## Hf2TiVO8 [Pmm2, #25], uniaxial ε_[010] = +1.6%, ε⊥ = 0
r2SCAN results
electronic DOS in a window of about ±0.4 eV centered on the Fermi energy: 0.130 states/eV per atom
spin polarisation in the vicinity of the Fermi level: 99.48 %
maximum local spin moment: 1.040 μB
elastic strain energy: 3.111 meV/atom
stress along the uniaxial loading direction (positive for tension): 5.346 GPa

## Ti4GaSn [P-6m2, #187]
r2SCAN results
lattice parameter along the a axis: 4.625 angstrom
c-axis lattice parameter: 5.554 angstrom
crystallographic density Dx: 6.130 g/cm^3
average nearest-neighbour interatomic distance: 2.692 angstrom
shortest Sn–neighbor distance in the first coordination shell: 2.670 angstrom
longest Sn–X distance (X = first-shell neighbor): 3.020 angstrom

## Ga5Al3AsSb7 [Pmm2]
r2SCAN results
average volume per atom: 28 A^3/atom

## Ag3GeS4 [Pmn2_1, #31], uniaxial strain ε = +2% along [001]
HSE06 results
electronic DOS in a window of about ±0.4 eV centered on the Fermi energy: 0.466 states/eV per atom

## Sc3SbSe2Te4 [Pm, #6]
HSE06+D3 results
average volume per atom: 28 A^3/atom

## Sn4SeS5Te2 [P1, #1]
rVV10 results
theoretical Eg: 0.0 eV

## InTlF6 [R-3, #148]
r2SCAN results
remark: doubtful: it relaxed to a cell whose proportions differ from the given one's by over 8%
average volume per atom: 15 A^3/atom

## ZrTaSTe3 [P3m1, #156], +3% biaxial strain in (0001), no Poisson relaxation
rVV10 results
electronic DOS in a window of about ±0.2 eV centered on the Fermi energy: 0.717 states/eV per atom
elastic strain energy: 15.07 meV/atom
direction-averaged in-plane stress σip (positive for tension): 2.833 GPa

## TiIr4Al3 [P4/mmm, #123]
PET-OMat-S (machine-learned potential) results
formation energy: -0.9 eV/atom

## InScPt2Ga2 [P-3m1, #164]
PBEsol results
formation energy: -0.7 eV/atom

## As2SSe2 [C2/m, #12], under 0.5 GPa pressure
rev-vdW-DF2 results
directionally averaged hole effective mass (harmonic mean): 0.409 m0

## Co2PtNiN [P4/mmm, #123], under 10 GPa pressure
HSE06 results
theoretical Eg: 0.0 eV

## Pt2S2SeTe [P1, #1], ordered P1 structure with 58% unlike-atom pairs
r2SCAN+rVV10 results
electronic DOS in a window of about ±0.4 eV centered on the Fermi energy: 0.226 states/eV per atom

## RbAuSe [Cmcm, #63]
PBEsol results
average volume per atom: 32 A^3/atom
lab value: volume 31.76 Å³/atom (diffraction)

## FeGa2S4 [P-3m1], spins alternating (0001) planes
LDA results
theoretical Eg: 0.0 eV

## Mn2RhSe4 [C2/m, #12], 120° magnetic spiral
vdW-DF-cx results
maximum local spin moment: 2.862 μB
energy relative to the solution from a ferromagnetic initial guess: 16.51 meV per Mn atom

## FeBiO3 [Pm-3m]
HSE06 results
remark: not the ground state
magnetic moment per atom: 0.0 Bohr magnetons per atom
lab value: FeBiO3 (perovskite): saturation moment per atom 0.01 μB (in a saturating field, 5 K, weak ferromagnetism of canted antiferromagnet, epitaxial film, SQUID magnetometry)

## Hf3Te2 [I4/mmm, #139]
HSE06+D3(BJ) results
electronic DOS in a window of about ±0.2 eV centered on the Fermi energy: 0.302 states/eV per atom

## BaAg2ZnSi [Imm2, #44]
PET-MAD-S 1.6 (machine-learned potential) results
remark: without LO-TO splitting
ω_max(Γ): 200 cm-1

## CuNb [Pm-3m, #221], keeping the CuZr lattice
PBEsol results
average nearest-neighbour interatomic distance: 2.794 angstrom
⟨d⟩ from the Nb site to its 8 NNs: 2.794 angstrom

## Ba2Au3In4Ga [P-4m2, #115], -1.5% biaxial strain in (100), no Poisson relaxation
r2SCAN-L results
electronic DOS in a window of about ±0.2 eV centered on the Fermi energy: 0.526 states/eV per atom

## Cd2GeSiN4 [I-42m, #121]
LDA results
theoretical Eg: 0.5 eV

## niobium [Cccm, #66]
PBEsol results
bulk modulus B: 177 GPa
lab value: Nb (bcc, Im-3m): bulk modulus 169 GPa

## MgCdHgSe3 [C222_1, #20]
PBEsol results
remark: without LO-TO splitting
ω_max(Γ): 284 cm-1